OFR2 predicts that 1T-NbSe2 (P-3m1) has a near-Fermi-level density of states (DOS, window half-width ≈ 0.4 eV) of 0.544 states/eV per atom.
MACE-MPA-0 (machine-learned potential) predicts that YGa2 (Fd-3m) has an average volume per atom of 19.5 Å3/atom. When YGa2 (P6/mmm) is measured, the volume is 21.05 Å³/atom (diffraction).
AM05 predicts that Fe2CoPdNi4 (Pmma) (2 + 2 superlattice) has a near-Fermi-level density of states (DOS, window half-width ≈ 0.4 eV) of 0.817 states/eV per atom, a spin polarization P close to the Fermi level of -55.14 % and a maximum spin magnetic moment on a single atom of 2.843 μ_B.
SevenNet-l3i5 (machine-learned potential) predicts that Sc3BiS2 (Immm) has a formation energy of -1.41 eV atom⁻¹.
DFT-r2SCAN predicts that MnRh5 (Cmmm) has a near-Fermi-level density of states (DOS, window half-width ≈ 0.4 eV) of 1.092 states/eV per atom, a spin polarization P close to the Fermi level of 28.02 % and a maximum spin magnetic moment on a single atom of 3.529 μ_B.
DFT-r2SCAN gives Cu2C2N2SeS (P3m1) (1 + 1 superlattice) a formation energy of 0.15 eV atom⁻¹.
SCAN+rVV10 predicts that SnGeO4 (I-4m2) has a directionally averaged hole effective mass (harmonic mean) of 2.863 m₀.
DFT-HSE06 gives LaCmBr3Cl3 (P-6) (1 + 1 superlattice) a calculated energy band gap of 4.98 eV.
PET-OMat-S (machine-learned potential) predicts that LuNi2Sb (P63/mmc) has a bulk elastic modulus of 116 GPa.
rev-vdW-DF2 predicts that MnPtSe4 (C2/m) has a total magnetic moment per atom of 0.45 Bohr magnetons per atom.
SevenNet-l3i5 (machine-learned potential) gives ordered Ga0.5Al0.5O (R-3m) a formation energy of -2.18 eV atom⁻¹.
DFT-HSE06 predicts that MgHf2 (R-3m) has a calculated energy band gap of 0.00 eV.
DFT-r2SCAN gives ordered Zr0.5Ti0.5Te (P-6m2) (1 + 1 superlattice) a theoretical density of 7.177 g/cm^3, an average nearest-neighbor distance ⟨d_NN⟩ of 2.835 angstrom, a unit-cell edge length a of 3.744 angstrom, a c of 7.513 angstrom, a mean bond length at the Zr site for 6-fold coordination of 2.924 angstrom and a mean bond length at the Ti site for 6-fold coordination of 2.805 angstrom.
DFT-PBEsol gives KInO2 (P63/mmc) an average volume per atom of 14.4 Å3/atom.
revTPSS predicts that Rb2CaMgSb2 (P-4m2) has an average volume per atom of 37.6 Å3/atom.
HSE06@PBE gives ordered ZnSe0.5S0.5 (P3m1) (4 + 4 superlattice) a calculated energy band gap of 2.40 eV.